1. monoclinic HfSiO4 (P21/c), (001) surface plane, 5.0 Å thick layer: HSE06@PBE E_vac − E_CBM 2.35 eV
2. orthorhombic LiMg intermetallic (Amm2), neutral vacant Li site, biaxially strained by -1.5% in the (10-10) plane, supercell of 32 atoms, lithium-rich: MACE-MPA-0 (machine-learned potential) formation enthalpy 0.81 eV
3. cubic VCoSi (vanadium cobalt silicide) (F-43m): HSE03 calculated E_gap 1.32 eV
4. Pb4SnTe5 (R-3m), (11-20) surface, 6.8 Å film: r²SCAN surface energy per unit area 0.47 J m⁻²
5. PtSeTe (P-3m1), (10-10) surface, 17.0 Å film: r²SCAN calculated E_gap 0.00 eV
6. trigonal ordered In0.75Ga0.25Te (P3m1), Cd on the In site (site 2 of 3), 16.7% Cd doping: DFT-LDA calculated highest occupied to lowest unoccupied eigenvalue gap 0.000 eV
7. cubic Fe (Fm-3m), (001) surface plane, 6.8 Å thick layer: r²SCAN (remark: doubtful: it includes the strain energy of another functional's geometry) surface energy per unit area 3.65 J m⁻²; vs experiment: Fe (Im-3m): mean surface energy = 2.1 J/m² (generally measured just below the melting point)
8. tetragonal CaNiGeH (P4/nmm), (100) surface plane, 3.9 Å thick layer: MS2 DOS near E_F (about ±0.2 eV) 0.501 states/eV per atom
9. rhombohedral PbSnS2 (lead tin sulfide) (R-3m), (11-20) surface plane, 6.3 Å thick layer: HSEsol work function φ 4.19 eV; vs experiment: Sn0.5Pb0.5S (alloy, orthorhombic layered (SnS type), Pnma): work function = 4.2 eV (film, (100) face, UPS)
10. tetragonal Ba2ScTaO6 (barium scandium tantalum oxide) (P4/mmm): r²SCAN calculated largest spacing between adjacent energy levels near the Fermi level 1.501 eV, calculated highest occupied to lowest unoccupied eigenvalue gap 1.501 eV; vs experiment: Ba2ScTaO6 (Fm-3m): band gap = 4.66 eV (powder, diffuse reflectance)
11. VOCl (Pmmn), sheet, 2 layers: r2SCAN+rVV10 E_vac − E_CBM 5.44 eV
12. orthorhombic NiFe intermetallic (Pmmn), (100) surface plane, 6.3 Å thick layer: r²SCAN DOS near E_F (about ±0.2 eV) 0.812 states/eV per atom, electron spin polarization in an energy window around E_F -61.90 %, maximum local spin moment 3.159 Bohr magnetons